DFT results

crystal	symmetry	case	functional	remark	result	lab value
C$_6$H$_2$F$_4$O$_2$	P2$_1$/c, No. 14	at 1.5 GPa	rVV10	doubtful	directionally averaged hole effective mass (harmonic mean) 7.159 m0	-
cesium gold bismuth phosphide (Cs$_4$Au$_2$BiP)	Amm2, No. 38	-	rSCAN	-	directionally averaged hole effective mass (harmonic mean) 1.027 m0	-
tantalum molybdenum oxide (Ta$_2$MoO$_8$)	Cmm2, No. 35	at 15 GPa	optB88-vdW	-	directionally averaged hole effective mass (harmonic mean) 2.194 m0	-
BaNaBiS3	P21/m	on the lattice of BaAgBiS3	GGA-PBEsol	-	directionally averaged hole effective mass (harmonic mean) 0.949 m0	-
molybdenum selenide (MoSe$_2$)	P$\bar{6}$m2, No. 187	at 2 GPa	r2SCAN+D3(BJ)	-	directionally averaged hole effective mass (harmonic mean) 0.927 m0	MoSe2 (P63/mmc): hole mass = 0.6 m_e (monolayer, 80 K, micro-ARPES)
barium lead zirconium oxide (BaPbZr$_2$O$_6$)	Amm2, No. 38	-	PBEsol+U	-	directionally averaged hole effective mass (harmonic mean) 0.840 m0	-
yttrium gallium oxide (Y$_3$GaO$_6$)	Cmc2$_1$, No. 36	+1.6% uniaxial strain along [100]	r²SCAN	doubtful	directionally averaged hole effective mass (harmonic mean) 1.879 m0	-
LiAgSO$_4$	I$\bar{4}$, No. 82	-	GGA-PBEsol	doubtful	directionally averaged hole effective mass (harmonic mean) 8.233 m0	-
Cd2Zn5S5Se2	R3m	-	r²SCAN	-	directionally averaged hole effective mass (harmonic mean) 0.377 m0	-
rubidium gold fluoride (RbAuF$_6$)	R$\bar{3}$m, No. 166	-	r²SCAN	doubtful: two programs disagree under PBEsol	directionally averaged hole effective mass (harmonic mean) 3.963 m0	-
C$_{10}$H$_4$N$_2$S$_2$	P2$_1$/c, No. 14	+1% biaxial strain in the (010) plane	r2SCAN+D3(BJ)	-	directionally averaged hole effective mass (harmonic mean) 2.694 m0	-
PdSiSe3	C2/m	+1% uniaxial strain along [100]	rev-vdW-DF2	-	directionally averaged hole effective mass (harmonic mean) 1.342 m0; elastic strain energy 0.158 meV per atom; uniaxial stress (tension positive) 0.238 GPa	-
Pb$_5$GeO$_8$	P$\bar{1}$, No. 2	-2% biaxial strain in the (001) plane	rev-vdW-DF2	doubtful	directionally averaged hole effective mass (harmonic mean) 1.643 m0	-
C12H12N2Te2	P-1	at 2 GPa	r2SCAN+D3(BJ)	-	directionally averaged hole effective mass (harmonic mean) 0.951 m0	-
sodium lithium zinc sulfide (NaLiZnS$_2$)	P3m1, No. 156	+1.5% biaxial strain in the (0001) plane	GGA-PBEsol	-	directionally averaged hole effective mass (harmonic mean) 0.683 m0; elastic strain energy 2.778 meV per atom; average of the two in-plane principal stresses (tension taken as positive) 1.613 GPa	-
bismuth tin oxide (Bi$_4$Sn$_3$O$_{12}$)	I4/mmm, No. 139	-	r2SCAN+D3(BJ)	-	directionally averaged hole effective mass (harmonic mean) 1.368 m0	-